Simulation summary

crystal & space group & system & functional & remark & result & expt. \\
\hline
Mn2Fe3Al4 & P-3m1 & at 4 GPa & LDA & - & volume 11.1 Å³ per atom & - \\
Ag2V3TiTa6 & I4mm & keeping the Zr6TiV3Ag2 lattice & PBEsol & - & density of states within about 0.4 eV of the Fermi level 1.272 states/eV per atom & - \\
Fe3Ta4 & P6/mmm & - & v2-sregTM & - & net moment 0.62 μB per atom & - \\
AlZr2B & R-3m & - & MACE-MPA-0 (machine-learned potential) & - & bulk modulus 108 GPa & - \\
trimagnesium diphosphide & C2/m & (001)-plane biaxial strain: -2.4% & SevenNet-0 (machine-learned potential) & - & volume 19.6 Å³ per atom & unstrained Mg3P2 (Pn-3m): volume = 20.75 Å³/atom (diffraction) \\
WLa6O12 & R-3 & - & HSE06 & - & calculated smallest direct gap 4.707 eV & - \\
ZnMgS2 & Pmc2_1 & -3.6% [010] uniaxial strain & TASK & - & calculated smallest direct gap 4.274 eV & - \\
Sc2IrCo & Fm-3m & - & PBEsol & - & density 9.117 g/cm³; mean distance to the nearest neighbour 2.722 Å & - \\
Ru6Nb2Ta3Ni & P4mm & - & r2SCAN & - & elastic constant C33 302.6 GPa; elastic constant C44 74.88 GPa; Poisson's ratio (Hill average) 0.353; longitudinal speed of sound in a polycrystal 5.303 km/s; transverse speed of sound in a polycrystal 2.529 km/s; elastic Debye temperature 341.5 K & - \\
Mg3CdPbSeTe4 & Cm & - & LDA & - & calculated band gap 1.60 eV & - \\
ilmenite-type zinc metatitanate & - & - & PBEsol & - & hole mass (harmonic mean over directions) 1.405 m_e & - \\
AgCu7 & P-6m2 & biaxially strained by +1.5% in the (10-10) plane, cell otherwise fixed & TASK & - & density of states within about 0.2 eV of the Fermi level 0.310 states/eV per atom & - \\
ZnMg4SeTe4 & R3m & - & r2SCAN & - & density 4.016 g/cm³; mean distance to the nearest neighbour 2.684 Å; lattice constant a 4.440 Å; lattice constant c 54.64 Å; mean distance from the Mg site to its 4 nearest neighbours 2.735 Å & - \\
Al3AuRh2Hf3 & P-62m & - & MS-B86bl & - & energy of formation -0.82 eV per atom & - \\
Ga3N2P & R32 & keeping the Ga3N2As lattice & optB88-vdW & - & calculated band gap 1.67 eV & - \\
ZrAu4 & I4/m & +2% biaxial strain in the (001) plane, other dimensions held & MS-B86bl & - & density of states within about 0.2 eV of the Fermi level 0.348 states/eV per atom & - \\
RuNb11 & Immm & - & PBEsol & - & density of states within about 0.4 eV of the Fermi level 1.091 states/eV per atom & - \\
C2H5Cl & P21/c & at 1 GPa & B3PW91 & - & calculated smallest direct gap 7.538 eV & - \\
Co4UB & P6/mmm & - & PBEsol & doubtful & density of states within about 0.4 eV of the Fermi level 1.219 states/eV per atom; spin polarisation near the Fermi level -32.05 %; largest spin moment on one atom 1.104 μB & - \\
Pd5Re & Cmmm & (001)-plane biaxial strain: -2.4% & r2SCAN & - & longest distance from Pd to its first shell of neighbours 2.841 Å; strain normal to the (001) plane 2.759 % & - \\
PtRh3Mg2 & R-3m & P = 2.5 GPa & HSE06 & - & density of states within about 0.2 eV of the Fermi level 0.325 states/eV per atom & - \\
AuMn3Ti2 & P6_3/mmc & - & MACE-MPA-0 (machine-learned potential) & - & energy of formation -0.20 eV per atom & - \\
TlK2CsCl4 & P2/m & - & r2SCAN & - & onset of strong absorption (10 per μm) 4.907 eV; reflectance at 589 nm 7.274 %; refractive index at 589 nm 1.739; extinction coefficient at 589 nm 0.000; refractive index at 193 nm 1.519; extinction coefficient at 193 nm 0.864 & - \\
Co2Ir & P-3m1 & (0001)-plane biaxial strain: +0.8% & LDA & - & density of states within about 0.4 eV of the Fermi level 1.334 states/eV per atom; largest spin moment on one atom 1.483 μB & - \\
CuLi2PS4 & Pc & keeping the Li2CuSbS4 lattice & r2SCAN & doubtful & hole mass (harmonic mean over directions) 2.089 m_e & - \\
W2S2SeTe & - & nanosheet & r2SCAN & - & lattice constant a 3.308 Å; lattice constant b 5.699 Å; mean distance to the nearest neighbour 2.478 Å; height between the outermost atoms 3.531 Å & - \\
SnCaS3 & Cmcm & - & r2SCAN & - & density 3.904 g/cm³; mean distance to the nearest neighbour 2.607 Å; lattice constant a 3.750 Å; lattice constant b 12.37 Å; lattice constant c 9.350 Å; mean distance from the Ca site to its 8 nearest neighbours 2.971 Å & - \\
β-KrF2 & P42/mnm & at 1 GPa & HSE06+D3 & - & lattice constant a 4.537 Å; lattice constant c 5.693 Å; density 3.451 g/cm³; mean distance to the nearest neighbour 1.874 Å; shortest distance from Kr to its first shell of neighbours 1.874 Å; longest distance from Kr to its first shell of neighbours 1.874 Å & KrF2 (P42/mnm) at ambient pressure: a = 4.585, c = 5.827 Å (193 K); KrF2 (solid) at ambient pressure: density = 3.24 g/cm³ \\
VK2Cl5Br & I4mm & - & PBEsol+DMFT & - & largest lasting moment of a d shell in the paramagnet 1.069 μB; largest instantaneous moment of a d shell 1.677 μB & - \\
Ga4Se4TeS & C2/m & keeping the Sb4Se4TeS lattice & rev-vdW-DF2 & - & density of states within about 0.2 eV of the Fermi level 0.359 states/eV per atom & - \\
SnCo7 & Fm-3m & +0.8% [110] uniaxial strain & PBEsol & - & volume 11.5 Å³ per atom & - \\
magnesium titanium trioxide & Cmcm & keeping the MgSiO3 lattice & r2SCAN & - & hole mass (harmonic mean over directions) 0.749 m_e; shear modulus (Hill average) 142.1 GPa; Young's modulus (Hill average) 379.2 GPa; Poisson's ratio (Hill average) 0.335; longitudinal speed of sound in a polycrystal 10.77 km/s & unstrained MgTiO3 (ilmenite structure, R-3): longitudinal speed of sound = 8.38 km/s (polycrystal) \\